Computed values

Within PBEsol, Th3Si2 in P4/mbm is found to have an atomic volume of 25 A^3/atom. As measured, it has a volume of 25.50 Å³/atom (diffraction).
Cu3Au-type PdCu3 was studied in MACE-MPA-0 (machine-learned potential), where its atomic volume equals 13 A^3/atom. Experimentally, it has a volume of 12.56 Å³/atom (diffraction).
Within AM05, Ge3C in P3m1 is found to have an atomic volume of 17 A^3/atom.
Within SevenNet-l3i5 (machine-learned potential), AgMo3 in Cmmm is found to have an atomic volume of 16 A^3/atom.
Within r2SCAN, fluorite CaF2 is found to have an atomic volume of 13 A^3/atom. When it is measured, the volume is 13.59 Å³/atom (298 K, diffraction).
Within PBEsol, RuCoNiAl6 in P-3m1 (ordering with P-3m1 symmetry, 33% of pairs unlike) is found to have an atomic volume of 15 A^3/atom.
Pd2Ni2GeSi3 in Pm (biaxially strained by -0.5% in the (001) plane) was studied in SevenNet-l3i5 (machine-learned potential), where its atomic volume equals 14 A^3/atom.
LiInO2 in I41/amd (-2% uniaxial strain along [001]) was studied in LDA, where its atomic volume equals 10 A^3/atom.
FePb2TaO6 in Fm-3m (biaxially strained by -2% in the (111) plane) was studied in PBEsol, where its atomic volume equals 12 A^3/atom.
PdNi in P-3m1 (-1% biaxial strain in the (0001) plane) was studied in MEAM (force field), where its atomic volume equals 13 A^3/atom.
Within PBEsol, monoclinic ZrO2 in P2_1/c (biaxially strained by -3% in the (001) plane) is found to have an atomic volume of 11 A^3/atom. As measured, unstrained ZrO2 (P21/c) has a volume of 11.72 Å³/atom (diffraction).
Within PET-OMat-S (machine-learned potential), Hf3CN2 in P-3m1 (-1% [0001] uniaxial strain) is found to have an atomic volume of 12 A^3/atom.